First-principles data

When unstrained NbAs (I41md) is measured, the volume is 17.39 Å³/atom (diffraction). r2SCAN+rVV10 gives NbAs (I41md) (-1% biaxial strain in the (110) plane) a volume of 17.4 Å3/atom.
In the lab, Rh3Hf (Pm-3m) shows a volume of 14.96 Å³/atom (diffraction). PBEsol predicts that Rh3Hf (R-3m) has a volume of 14.8 Å3/atom.
MACE-MPA-0 (machine-learned potential) gives PbCaAgLiBr6 (R3) a volume of 30.9 Å3/atom.
PBEsol predicts that ordered Ba0.5Ca1.5BeN2 (Amm2) has a volume of 15.7 Å3/atom.
PBEsol gives Sr2GeO4 (I4/mmm) (+1.5% biaxial strain in the (001) plane) a volume of 13.2 Å3/atom.
r²SCAN gives MnSi2 (P6422) a volume of 11.5 Å3/atom.
r²SCAN predicts that NbTi3C2N2 (Pmm2) has a volume of 10.5 Å3/atom.
HSE06 gives Bi2O2S (P-3m1) (-2% biaxial strain in the (0001) plane) a volume of 17.9 Å3/atom.
PBEsol gives Al2InAs3 (Imm2) (-3.6% biaxial strain in the (001) plane) a volume of 23.6 Å3/atom.
rev-vdW-DF2 predicts that ScIn2YN4 (R3m) has a volume of 12.9 Å3/atom.
r²SCAN predicts that ordered In0.25Al0.75Sb0.75As0.25 (R3m) has a volume of 29.1 Å3/atom.
PET-MAD-S 1.6 (machine-learned potential) predicts that MoNbVP3 (R3) has a volume of 14.5 Å3/atom.
Measurements on PdCs2F6 (Fm-3m) find a volume of 20.25 Å³/atom (diffraction). PBEsol gives PdCs2F6 (P-3m1) a volume of 18.4 Å3/atom.
Experiment gives ReO3 (Pm-3m) a volume of 13.02 Å³/atom (diffraction). PBEsol gives ReO3 (P6322) a volume of 11.3 Å3/atom.
PBEsol gives ScW2Si2 (P4/mbm) a volume of 15.1 Å3/atom.
LDA predicts that BS (Fm-3m) has a volume of 10.1 Å3/atom.
r2SCAN+D3(BJ) gives Si4S7O (P1) a volume of 20.7 Å3/atom.
PET-MAD-S 1.6+D3(BJ) (machine-learned potential) predicts that ordered InSe0.75S0.25 (R3m) (at 2 GPa) has a volume of 26.9 Å3/atom.
Experiment gives SnCu2S3 (Cc) at ambient pressure a volume of 20.11 Å³/atom (diffraction). r²SCAN gives mohite (SnCu2S3) (at 6 GPa) a volume of 18.7 Å3/atom.
SevenNet-0 (machine-learned potential) gives Al2Zn2Y (I4/mmm) a volume of 18.6 Å3/atom.
AM05 predicts that WAg5 (R32) has a volume of 16.3 Å3/atom.
PET-MAD-S 1.6 (machine-learned potential) gives V2Nb2Ta (Cm) a volume of 16.4 Å3/atom.
r2SCAN+SOC gives InHgZrHf (I4/mmm) (at 15 GPa) a volume of 19.0 Å3/atom.
HISS gives Ru2Mo3Cr (R-3m) a volume of 14.2 Å3/atom.
PBEsol predicts that AgCu3Nb8 (I4mm) has a volume of 16.1 Å3/atom.
optB88-vdW gives AlAg2Lu (Fm-3m) a volume of 19.1 Å3/atom.
When Ir (Fm-3m) is measured, the volume is 14.15 Å³/atom (diffraction). r²SCAN gives fcc Ir (Fm-3m) a volume of 14.2 Å3/atom.
PET-OMat-S (machine-learned potential) predicts that Ni2Ge (P63/mmc) (+1% biaxial strain in the (11-20) plane) has a volume of 12.0 Å3/atom.
r²SCAN predicts that Li2GeSe2Te (Imm2) has a volume of 25.8 Å3/atom.
AM05 gives Ti2HfSi6 (C222) a volume of 14.4 Å3/atom.
mBEEF predicts that CsRb2WO3F3 (R3) has a volume of 20.3 Å3/atom.
In the lab, Sr2OI2 (Ibam) shows a volume of 31.09 Å³/atom (173 K, diffraction). PBEsol predicts that Sr2OI2 (Ibam) has a volume of 30.7 Å3/atom.